Calculated properties

Compound  Symmetry  Case  Method  Remark  Atomic volume [Å³/atom]  lab value
SrW2O6  P-31m  -  PBEsol  -  14.2  -
C6H10Cl4N4Pt  P-1  -  r2SCAN+D3(BJ)-ATM  -  12.4  volume = 12.15 Å³/atom (293 K, diffraction)
Ti3HfCN3  P4/mmm  -  rVV10  -  10.6  -
LiGeBiSe3  P3m1  P3m1 ordering, 50% unlike pairs  HSE06  -  23.9  -
SrCu2O2  I4_1/amd  -1% (001) biaxial strain  rigid-ion Morse (force field)  doubtful: it relaxed to a cell whose proportions differ from the given one's by over 8%  13.5  -
cubic K3ScF6  Fm-3m  -  WC  -  17.9  -
In5GaP4Sb2  Pmm2  -  MACE-MPA-0 (machine-learned potential)  -  28.5  -
CuInSn  P4_2/mmc  -  PET-OMAD-S (machine-learned potential)  -  21.0  -
LaAu2AlO4  C2/m  -  optPBE-vdW  -  15.4  -
CsCl-type LaSb  Pm-3m  -  r²SCAN  -  31.3  LaSb (Fm-3m): volume = 34.35 Å³/atom (diffraction)
CoNiSi2  P21  +3.6% biaxial strain in the (010) plane  PBEsol  -  11.3  -
BC8 Si  -  uniaxial strain ∥ [001]: +2.4%  GFN1-xTB (tight binding)  -  20.5  unstrained Si (Ia-3): volume = 18.26 Å³/atom (diffraction)
EuMg2Ag4  I4/mmm  -  SevenNet-0 (machine-learned potential)  -  21.6  -
scheelite SrWO4  -  -2.4% (110) biaxial strain  r²SCAN  -  14.3  -
Li2TiCl6  P-31m  -  vdW-DF-C09  -  19.9  -
Cs2BaCd2S4  C2/m  -  PBEsol  -  31.1  -
Ba2Au6In  Fm-3m  -  PET-MAD-S 1.6 (machine-learned potential)  -  25.2  -
RhCo3N  Pm-3m  -  PBEsol  -  10.4  -
C3H3IO2  Cmce  -  HSE06+D3(BJ)  -  13.4  volume = 13.97 Å³/atom (213 K, diffraction)
NaLiPb2S3  Cm  -  PET-MAD-S 1.6 (machine-learned potential)  -  26.3  -
Hg2SiGe2  Cm  -  PBEsol  -  23.4  -
SrZrTi2O7  C2  -  PBEsol  -  14.5  -
Sr2Zn2GeSn  P-6m2  -  LDA+U  -  24.6  -
C14H12Cl6Si2  P-1  -  r2SCAN+D3(BJ)  -  13.2  volume = 13.78 Å³/atom (293 K, diffraction)
Mg3HgZnTe5  R3m  -  r²SCAN  -  33.0  -
P2TeO8  C2/m  -  rVV10  doubtful: it relaxed to a cell whose proportions differ from the given one's by over 8%  14.5  -
SnSi6C7  Imm2  -  PBEsol  -  11.0  -
Sc3In3HfSe8  R-3m  -  MACE-MPA-0 (machine-learned potential)  -  27.2  -
CoCl3  R-3  -  r2SCAN+rVV10  -  19.8  -
Sc6CuTeSe  P-6  -  PBEsol  -  20.2  -
VHfS4  I-4  -  PET-OMat-S (machine-learned potential)  -  28.2  -
SrB6  Pm-3m  -  LDA  -  10.1  -